Q: What does PET-OMat-S (machine-learned potential) give for MgZnSe$_{2}$ (P-4m2) (at 3 GPa)?
A: The volume is 24.0 Å³/atom.

Q: What does PET-MAD-S 1.6 (machine-learned potential) give for β-Si3N4 (P63/m) (at 3 GPa)?
A: The volume is 10.3 Å³/atom.
In experiments on Si3N4 (P63/m) at ambient pressure, the volume is 10.40 Å³/atom (295 K, diffraction).

Task: estimate the PET-OMAD-S+D3(BJ) (machine-learned potential) result for inverse spinel MgGa$_{2}$O$_{4}$ (Imma).
Answer: volume 10.0 Å³/atom

Q: What does Stillinger-Weber (force field) give for CdTe (biaxial ε$_{∥}$ = +2%, (111) plane)?
A: The volume is 34.8 Å³/atom.
As measured, unstrained CdTe (F-43m) has a volume of 34.01 Å³/atom (diffraction).

Q: What does HSEsol give for CuHg$_{2}$GaTe$_{3}$S (Cm)?
A: The volume is 27.8 Å³/atom.

Task: estimate the PET-OMat-S (machine-learned potential) result for Ga$_{3}$AlN$_{4}$ (R3m) (-1.6% [11-20] uniaxial strain).
Answer: volume 11.4 Å³/atom

Task: estimate the LDA result for PbB$_{2}$ZrO$_{6}$ (R-3).
Answer: volume 11.9 Å³/atom

Task: estimate the GFN1-xTB (tight binding) result for TiNbSe$_{4}$ (P2/m) (biaxial ε$_{∥}$ = +2%, (001) plane) (remark: doubtful: it relaxed to a cell whose proportions differ from the given one's by over 8%).
Answer: volume 18.1 Å³/atom

Q: What does PET-OMat-S+D3(BJ) (machine-learned potential) give for CdMg$_{2}$S$_{2}$Se (R3m) (at 8 GPa)?
A: The volume is 21.7 Å³/atom.

Task: estimate the GFN1-xTB (tight binding) result for W (+0.5% [111] uniaxial strain).
Answer: volume 17.1 Å³/atom
In the lab, unstrained W (Im-3m) shows a volume of 15.85 Å³/atom (diffraction).

Task: estimate the r2SCAN result for YSc$_{2}$Pt$_{6}$Pd$_{3}$ (C2/m).
Answer: volume 16.2 Å³/atom

Q: What does N12 give for TiNiAl2 (Cmcm)?
A: The volume is 14.3 Å³/atom.

Task: estimate the PBEsol result for In$_{3}$Al$_{2}$As$_{5}$ (R3m).
Answer: volume 26.0 Å³/atom

Task: estimate the r2SCAN result for CaMo$_{2}$O$_{4}$ (I4$_{1}$/amd) (+3.6% [100] uniaxial strain).
Answer: volume 12.2 Å³/atom

Q: What does SCAN+rVV10 give for Cd5S4Te (R3m)?
A: The volume is 26.7 Å³/atom.

Q: What does PBEsol give for MgCdZnO$_{3}$ (P3m1)?
A: The volume is 13.2 Å³/atom.

Q: What does PET-OMAD-S (machine-learned potential) give for V3RuN (Pm-3m)?
A: The volume is 11.6 Å³/atom.

Q: What does rSCAN give for CaY$_{2}$InO (P4/mmm)?
A: The volume is 21.9 Å³/atom.

Task: estimate the MACE-MPA-0 (machine-learned potential) result for Lu4Pt4AlGa (C2/m).
Answer: volume 20.0 Å³/atom

Q: What does r2SCAN give for B-Ta2O5 (C2/c) (at 9 GPa)?
A: The volume is 11.3 Å³/atom.
Experiment gives Ta2O5 (Pmmm) at ambient pressure a volume of 12.73 Å³/atom (diffraction).

Q: What does PBEsol give for Ta$_{2}$CrTiMn$_{2}$ (C2/m)?
A: The volume is 13.8 Å³/atom.

Q: What does B3LYP give for SiGe (P3m1)?
A: The volume is 22.1 Å³/atom.

Task: estimate the PET-OMAD-S (machine-learned potential) result for Na$_{2}$MgZnAs$_{2}$ (P-4m2).
Answer: volume 21.6 Å³/atom

Q: What does HSE12s give for CoAg$_{2}$Cu (P4/mmm) (remark: doubtful)?
A: The volume is 15.6 Å³/atom.